formula, space group, system, expt., functional, remark, volume [Å³/atom]
α-ZnCl2, -, -, ZnCl2 (P21/c): volume 25.33 Å³/atom (diffraction), r²SCAN, -, 26
CsNbO3, R3m, -, CsNbO3 (P21/c): volume 18.67 Å³/atom (diffraction), r²SCAN, -, 15
CrSn2, P6222, -, CrSn2 (Fddd): volume 19.60 Å³/atom (diffraction), SevenNet-l3i5 (machine-learned potential), not the ground state, 21
Cr2FeIr9, "P-3m1, #164", -, -, PBEsol, -, 13
CuInSiS4, I-4, -0.5% biaxial strain in the (001) plane, -, r²SCAN, -, 22
MgHfNi2, Fm-3m, -, -, SOGGA, -, 14
GaAl4PAs4, "Imm2, #44", pressurized to 3 GPa, -, rMS-RPBEl, -, 22
Nb2Pt, I4/mcm, -1.6% biaxial strain in the (001) plane, -, PET-MAD-S 1.6 (machine-learned potential), -, 17
Mg3ZnO4, "P4/mmm, #123", -, -, PET-MAD-S 1.6 (machine-learned potential), -, 9
CH4, "I-43m, #217", pressurized to 1 GPa, -, PET-OMat-S+D3(BJ) (machine-learned potential), -, 8
ZnO, -, -, "volume 11.90 Å³/atom (298 K, diffraction)", PET-MAD-S 1.6 (machine-learned potential), -, 12
ScRhZn4, "F-43m, #216", +1.2% strain applied along the [001] axis, -, SevenNet-0 (machine-learned potential), -, 15
CsHTe3, P21, -, -, r²SCAN, -, 41
Ca4AuCu, "I422, #97", ε_biax = -1% in the (001) plane, -, PBEsol, -, 28
HfAu4Zn3, "P4/mmm, #123", -, -, r2SCAN+SOC, -, 17
RhSbSe, "P2_13, #198", -, -, PET-MAD-S 1.6 (machine-learned potential), -, 20
Ti2CuAl3, "Pm, #6", -, -, r2SCAN+D3(BJ)-ATM, -, 15
Cu2In3, "P-3m1, #164", -, -, r²SCAN, -, 19
V4IrAu, P4/mmm, -, -, PET-OMat-S (machine-learned potential), -, 14
Sc2ZrSe4, Cmmm, -, -, PBEsol, -, 22
AuAg2, "C2/m, #12", -, -, PBEsol, -, 17
rock-salt AlSb, -, -, AlSb (F-43m): volume 28.86 Å³/atom (diffraction), OFR2, -, 23
TaW2MoP4, "P-6m2, #187", -, -, r²SCAN, -, 15
fluorite-type LuH2, "Fm-3m, #225", -, volume 10.62 Å³/atom (diffraction), HISS+SOC, -, 10